We ran TPSS on cubic Pb3BeS4 (#215) and found that its density of states N(E) averaged over approximately EF ± 0.2 eV is 0.050 states/eV per atom. We ran SevenNet-l3i5 (machine-learned potential) on orthorhombic Mo5Hf (#65) and found that its bulk modulus B is 231 GPa. When cubic Co4IrTa (#216) is calculated with MACE-MPA-0 (machine-learned potential), the cell volume per atom is 12 Å³ per atom. When orthorhombic ZnSn2MgTe4 (#25) is calculated with HSE06, the computed energy gap is 0.6 eV. When orthorhombic C2Cl4N3P (#63) (+1.5% biaxial strain parallel to (010)) is calculated with HSE06+D3, the maximum first-shell C–neighbour separation r_max is 1.332 Å and the ε⊥ (normal to the (010) plane) is -0.979 %. In experiments on unstrained Cu3Sn (Pmmn), the volume is 14.05 Å³/atom (diffraction). When ε-Cu3Sn (Pmmn) (-2.4% uniaxial strain along [010]) is calculated with PBEsol, the cell volume per atom is 14 Å³ per atom. We ran r2SCAN+SOC on orthorhombic PtIrW2 (#47) and found that its density of states N(E) averaged over approximately EF ± 0.2 eV is 0.527 states/eV per atom. When cubic Ti3Ta5 (#229) (in the Ta5W3 lattice) is calculated with HSE06 (remark: without LO-TO splitting), the highest-frequency Γ mode without LO–TO splitting is 228 cm⁻¹. When rhombohedral SnRaF6 (#148) is calculated with HSE06+BSE, the lowest direct exciton binding energy is 2.325 eV, the energy of the first bright exciton is 5.815 eV and the BSE refractive index at 589 nm is 1.551. In experiments on PbTiO3 (P4mm), the refractive index is 2.6977 (at 589 nm). When orthorhombic PbTiO3 (PTO) (#38) is calculated with HSE06+BSE, the BSE refractive index at 589 nm is 2.768. When orthorhombic Ni5Mn2Si (#55) is calculated with r²SCAN, the density of states N(E) averaged over approximately EF ± 0.4 eV is 0.422 states/eV per atom, the spin polarisation near the Fermi level is -1.71 % and the largest local magnetic moment (spin contribution) is 3.704 Bohr magnetons. We ran HSE06 on BaLu2PdO5 (P4/mbm) and found that its enthalpy of formation is -2.8 eV atom⁻¹.